r²SCAN with independent particles and G0W0's gap, at long wavelengths predicts that benitoite-type BaSi4O9 (gap: G0W0, wavelength: 193, thickness: 500) has a long-wave refractive index by independent particles of 1.59 and a long-wave birefringence by independent particles of 0.011. Experiment gives Sr3Al2O6 (Pa-3) a refractive index of 1.728 (powder, at 589 nm, grain immersion). r²SCAN with independent particles and HSE06's gap, at long wavelengths gives tristrontium aluminate (Sr3Al2O6) (space group I4/mmm) (gap: HSE06, wavelength: 589, thickness: 500) a long-wave refractive index by independent particles of 1.80 and a long-wave birefringence by independent particles of 0.024. r²SCAN with independent particles and HSE06's gap, at long wavelengths predicts that Ca4NCl5 (space group C2/m) (gap: HSE06, wavelength: 589, thickness: 500) has a long-wave refractive index by independent particles of 1.82 and a long-wave birefringence by independent particles of 0.021. r²SCAN with independent particles and HSE06's gap, at long wavelengths predicts that Sr3Al2P4 (space group C2/c) (gap: HSE06, wavelength: 589, thickness: 500) has a long-wave refractive index by independent particles of 2.71 and a long-wave birefringence by independent particles of 0.107. Measurements on CoFe2O4 (Fd-3m) find a refractive index of 2.48 (at 589 nm). r²SCAN+U with independent particles and HSE06's gap, at long wavelengths predicts that spinel cobalt ferrite (space group Fd-3m) (gap: HSE06, wavelength: 589, thickness: 500) has a long-wave refractive index by independent particles of 2.23 and a long-wave birefringence by independent particles of 0.000. r²SCAN+rVV10 with independent particles and HSE06's gap, at long wavelengths gives LiMgGaF6 (space group P42nm) (gap: HSE06, wavelength: 589, thickness: 500) a long-wave refractive index by independent particles of 1.42 and a long-wave birefringence by independent particles of 0.018. r²SCAN with independent particles and r²SCAN's gap, at long wavelengths predicts that lenaite (silver iron disulfide) (gap: own, wavelength: 589, thickness: 500) has a long-wave refractive index by independent particles of 3.46 and a long-wave birefringence by independent particles of 0.018. r²SCAN with independent particles and r²SCANh's gap, at long wavelengths predicts that Mg7Zn16GeS24 (space group Pm) (gap: own, wavelength: 589, thickness: 500) has a long-wave refractive index by independent particles of 2.23 and a long-wave birefringence by independent particles of 0.011. r²SCAN with independent particles and r²SCANh's gap, at long wavelengths gives Mg8Cd15SnS24 (space group P1) (gap: own, wavelength: 589, thickness: 500) a long-wave refractive index by independent particles of 2.21 and a long-wave birefringence by independent particles of 0.014.